DFT results

1. GaS (gallium(II) sulfide) (R-3m, no. 166): HSE06+D3 computed minimum direct band gap 2.58 eV, computed band-gap energy (incl. SOC) 2.24 eV, ρ_calc 4.04 g cm⁻³, energy relative to competing phases 6 meV per atom [experiment: GaS (3-layer polytype, R-3m): band gap 2.55 eV (film, room-temperature photoluminescence); GaS (hexagonal (lamellar), P63/mmc): density 3.86 g/cm³]
2. magnesium cadmium sulfide Mg3CdS4 (P-43m, no. 215): HSE06 computed minimum direct band gap 3.83 eV, computed band-gap energy (incl. SOC) 3.80 eV
3. LaBi3Ni4O12 (P1): r²SCANh computed minimum direct band gap 1.69 eV, ρ_calc 8.50 g cm⁻³, energy relative to competing phases 46 meV per atom
4. copper mercury indium telluride CuHgInTe3 (Cm, no. 8): HSE06 computed minimum direct band gap 0.49 eV, computed band-gap energy (incl. SOC) 0.28 eV
5. thallium calcium selenide Tl2CaSe2 (R-3m, no. 166): HSE06 computed minimum direct band gap 1.69 eV
6. BaDy2MnO5 (Pnma): r²SCAN+U (remark: 4f levels left out) computed minimum direct band gap 1.95 eV, computed band-gap energy (incl. SOC) 1.95 eV
7. Sr3Ge2Se7 (P21/c, no. 14): HSE06 computed minimum direct band gap 2.68 eV, computed band-gap energy (incl. SOC) 2.44 eV
8. SrV3O8 (C2/m): HSE06 computed minimum direct band gap 2.63 eV, ρ_calc 3.58 g cm⁻³, energy relative to competing phases -1 meV per atom